Within r2SCAN meta-GGA, cubic Ga4Si3P3N13 (space group P-43n, no. 218) is found to have a density of 4.10 g/cm³, an energy above competing phases of 48 meV/atom and a cohesive energy of 5.04 eV/atom. Within r2SCAN+rVV10, harmonic, tetragonal Cd2TeSe (space group I-42d, no. 122) (element: Te) is found to have a lowest optical phonon at Γ (negative if imaginary) by r2SCAN of 36 cm⁻¹, a highest phonon at Γ without the LO shift by r2SCAN of 184 cm⁻¹, a lowest phonon among the waves that double the cell (negative if imaginary) by r2SCAN of 29 cm⁻¹, a most imaginary phonon (negative, or 0 if there is none) by r2SCAN of 0 cm⁻¹, a top of the phonon spectrum by r2SCAN of 197 cm⁻¹ and a mean phonon frequency by r2SCAN of 112 cm⁻¹. Within r2SCAN with the gap of HSE06, with independent particles, half-Heusler MgAgSb is found to have a film's extinction coefficient k at 365 nm of 3.02 and a film's refractive index n at 365 nm of 4.09. monoclinic Sn4Se3S (space group Pm, no. 6) (temperature: 300) was studied in Boltzmann equation in r2SCAN+rVV10, where its mean lattice thermal conductivity at 300 K by the Boltzmann equation in r2SCAN equals 1.63 W/(m K), its lattice thermal conductivity in its worst direction at 300 K by the Boltzmann equation in r2SCAN equals 0.82 W/(m K), its ratio of the best direction's lattice thermal conductivity to the worst's at 300 K by the Boltzmann equation in r2SCAN equals 3.47, its mean width of the phonons, as a share of their frequency, at 300 K by the Boltzmann equation in r2SCAN equals 1.87 % and its share of the lattice thermal conductivity that is tunnelling between modes at 300 K by the Boltzmann equation in r2SCAN equals 5.12 %. cubic Ta7CrFe8Sb8 (space group F-43m, no. 216) was studied in r2SCAN meta-GGA, where its density equals 11.00 g/cm³, its energy above competing phases equals 52 meV/atom, its cohesive energy equals 5.00 eV/atom and its states at Fermi level equals 0.35 per eV per atom. Within r2SCAN, with independent particles, Ti2CN (space group R-3m) is found to have a film's extinction coefficient k at 193 nm of 2.21 and a film's refractive index n at 193 nm of 2.08. monoclinic Si3P4 (space group C2/m, no. 12) was studied in r2SCAN meta-GGA, where its calculated least direct gap equals 1.04 eV. orthorhombic Ni3ZnN (space group Cmcm, no. 63) was studied in r2SCAN meta-GGA, where its net moment equals 0.0 μB/atom. Within r2SCAN+rVV10, the (112) surface of Sn4SiTe5 (space group P1) is found to have a surface energy of 0.4 J/m2. A (2-11)-oriented surface of triclinic HgHf2Zr3Ta2O16 (space group P1, no. 1) was studied in r2SCAN meta-GGA, where its surface energy equals 1.2 J/m2. Within r2SCAN+rVV10, Mg4CuAg3Sb4 (space group I-4c2) is found to have a density of 6.27 g/cm³, an energy above competing phases of 36 meV/atom and a cohesive energy of 2.93 eV/atom. rhombohedral ZnSiCO (space group R3m, no. 160) (temperature: 300, grain: 20) was studied in Boltzmann equation in r2SCAN, where its mean lattice thermal conductivity at 300 K by the Boltzmann equation in r2SCAN equals 34.78 W/(m K), its lattice thermal conductivity in its worst direction at 300 K by the Boltzmann equation in r2SCAN equals 31.89 W/(m K), its ratio of the best direction's lattice thermal conductivity to the worst's at 300 K by the Boltzmann equation in r2SCAN equals 1.14, its mean width of the phonons, as a share of their frequency, at 300 K by the Boltzmann equation in r2SCAN equals 0.78 %, its share of the lattice thermal conductivity that is tunnelling between modes at 300 K by the Boltzmann equation in r2SCAN equals 0.78 % and its mean lattice thermal conductivity in r2SCAN at 300 K in grains of 20 nm equals 10.0 W/(m K). Within r2SCAN meta-GGA, hexagonal WB2C2 (space group P-6m2, no. 187) is found to have a volume of 8 Å³/atom. orthorhombic In4Te2S (space group Pnnm, no. 58) (temperature: 600, bands: hse06, doping: 19) was studied in Boltzmann transport at a constant relaxation time (r2SCAN's bands fitted to HSE06's, with spin-orbit coupling), where its Seebeck coefficient with 10¹⁹ electrons per cm³ at 600 K from the bands alone equals -269 μV/K, its conductivity mass with 10¹⁹ electrons per cm³ at 600 K equals 0.27 mₑ, its complexity factor with 10¹⁹ electrons per cm³ at 600 K equals 1.8, its peak power factor with electrons at 600 K for 10 fs equals 10.2 μW/(cm K²), its peak power factor with electrons at 600 K for 10 fs along the best axis equals 14.0 μW/(cm K²) and its ratio of the best axis's peak power factor with electrons at 600 K to the worst axis's at that doping equals 2.5. rhombohedral LuSbTe3 (space group R-3m, no. 166) (temperature: 600, bands: hse06, carriers: holes, doping: 19) was studied in phonons at Γ and the response to a field (r2SCAN+rVV10), where its static permittivity, as AMSET was given it equals 56.7 and its polar phonon's effective energy equals 17 meV. cubic Gd3O3N (space group I4_132, no. 214) was studied in r2SCAN meta-GGA, where its energy of formation equals -3.0 eV/atom. Within DFT (PBEsol), DyScRhAg (space group F-43m) is found to have a shear modulus of 26 GPa and a Young's modulus of 72 GPa. YSc2Ti3B12 (space group P6/mmm) was studied in r2SCAN meta-GGA, where its density equals 4.37 g/cm³, its energy above competing phases equals 13 meV/atom, its cohesive energy equals 6.52 eV/atom and its states at Fermi level equals 0.24 per eV per atom. Within r2SCAN+rVV10, triclinic OsN3F2 (space group P-1, no. 2) is found to have a net moment of 0.0 μB/atom. Within r2SCAN meta-GGA, YbYHf2Si8C3N11 (space group P1) is found to have a volume of 11 Å³/atom. orthorhombic LiBa2UO4N (space group Cmme, no. 67) was studied in r2SCAN meta-GGA, where its density equals 6.73 g/cm³, its energy above competing phases equals 64 meV/atom and its cohesive energy equals 5.72 eV/atom. Within r2SCAN meta-GGA, DyAs (space group Fm-3m) is found to have a phonon-limited resistivity at 300 K of 30 μΩ cm. A (02-21)-oriented surface of rhombohedral Rb2BrCl5 (space group R-3m, no. 166) was studied in r2SCAN+rVV10, where its surface energy equals 0.3 J/m2. monoclinic InSe2 (space group C2/m, no. 12) was studied in r2SCAN+rVV10, where its energy of formation equals -0.5 eV/atom. Within r2SCAN meta-GGA, Zn3P2 (space group I-42d) is found to have a volume of 18 Å³/atom. In experiments on Zn3P2 (P42/nmc), the volume is 18.59 Å³/atom (diffraction). Within HSE06 hybrid DFT, cubic Be3CrN4 (space group P-43m, no. 215) is found to have a calculated least direct gap of 3.06 eV. Within DFT (PBEsol), cubic Ti3Ir2ZnC (space group Fd-3m, no. 227) is found to have a density of 10.77 g/cm³, an energy above competing phases of 82 meV/atom and a states at Fermi level of 0.52 per eV per atom. Within r2SCAN meta-GGA, L12 Pt3Ga (space group Pm-3m, no. 221) is found to have an energy of formation of -0.5 eV/atom. Experiment gives it a formation enthalpy of -165 kJ/mol (powder, direct synthesis calorimetry at 1373 K). VSbO4 (space group I41md) (temperature: 300, grain: 50) was studied in Boltzmann equation in r2SCAN+U, where its mean width of the phonons, as a share of their frequency, at 300 K by the Boltzmann equation in r2SCAN+U equals 0.69 % and its share of the lattice thermal conductivity that is tunnelling between modes at 300 K by the Boltzmann equation in r2SCAN+U equals 1.56 %. Within r2SCAN meta-GGA, a (100)-oriented surface of tetragonal LiMg4InSi (space group P4/mmm, no. 123) is found to have a surface energy of 0.8 J/m2. Bi2Ti2O7 (space group Fd-3m) was studied in Meep, on r2SCAN with the gap of HSE06, where its wire-grid extinction ratio at 248 nm equals 38.5 dB and its wire-grid transmittance at 248 nm equals 42 %. AlSi3C3N (space group P3m1) was studied in r2SCAN with the gap of HSE06, with independent particles, where its highest principal long-wave refractive index equals 2.41 and its energy of the single oscillator that stands for its dispersion equals 8.5 eV.